With PBE, we obtain for a (10-10)-oriented NiAs-type SnCu surface (10.6 Å thick) an electron work function of 4.2 eV.
Calculations on a (100)-oriented KCu3S2 surface (space group No. 12) (13.2 Å thick) with PBEsol yield an average nearest-neighbor distance of 2.345 angstrom, a film thickness measured between the outermost atomic centers of 12.56 angstrom and a minimum nearest-neighbour distance of 2.109 angstrom.
With PBE, we obtain for VFeCoSi (space group F-43m) a density of states N(E) averaged over approximately EF ± 0.2 eV of 0.496 states/eV per atom, an average electron speed at the Fermi level of 1.983 10⁵ m/s, a spin polarization near the Fermi level of 83.60 % and a largest local magnetic moment (spin contribution) of 1.067 μ_B.
Calculations on a (001)-oriented rock-salt CaSe surface (8.9 Å thick) with PBE yield an electron affinity χ of 2.5 eV. As measured, CaSe (Fm-3m) has an electron affinity of 2.32 eV (temperature dependence of conductivity and thermionic emission).
With PET-OMat-S+D3(BJ) (machine-learned potential), we obtain for Sb4SeTe5 (space group No. 12) an enthalpy of formation of -0.2 eV atom⁻¹.
With r²SCAN, we obtain for S-site N (site 3 of 3) in WMo3S3Se5 (space group No. 156) (dopant: N, 11.1%) a calculated E_LUMO − E_HOMO of 0.000 eV.
Calculations on Be2TeSe (space group P-4m2) with r²SCAN yield a volume per atom of 20 Å3/atom.
Calculations on a (11-20)-oriented CoAl surface (space group No. 166) (5.4 Å thick) with PBEsol yield an electron work function of 4.2 eV.
Calculations on Tl2In2IClBr2 (space group No. 99) with PBE0@PBE yield a calculated bandgap of 2.8 eV.
Calculations on a (101)-oriented CaCo2As2 surface (space group No. 139) (7.5 Å thick) with PBE yield an average nearest-neighbor distance of 2.410 angstrom, a film thickness measured between the outermost atomic centers of 6.579 angstrom and a minimum nearest-neighbour distance of 2.234 angstrom.
Calculations on Mn2PtNi9 (space group No. 65) with SevenNet-0 (machine-learned potential) yield a volume per atom of 11 Å3/atom.
Calculations on TlAuP2 (space group No. 160) with PBE+D3 (remark: doubtful: it includes the strain energy of another functional's geometry) yield an enthalpy of formation of 0.2 eV atom⁻¹.
With optB88-vdW, we obtain for a two-dimensional structure of ZrPbPBr (space group No. 31) (1 layer thick) an energy of cleavage of 0.4 J m-2.
Calculations on a (101)-oriented L10 NiFe surface (10.1 Å thick) with PET-OMat-S (machine-learned potential) yield a surface energy γ of 2.1 J m-2.
With PET-OMAD-S (machine-learned potential), we obtain for HfTiO4 (space group No. 119) a volume per atom of 13 Å3/atom.
With LDA, we obtain for a neutral Br vacancy defect in MoSBr (space group No. 216) (24-atom supercell) (remark: doubtful) a net spin magnetization integrated over the cell of 0.444 μ_B and a largest local magnetic moment (spin contribution) of 0.176 μ_B.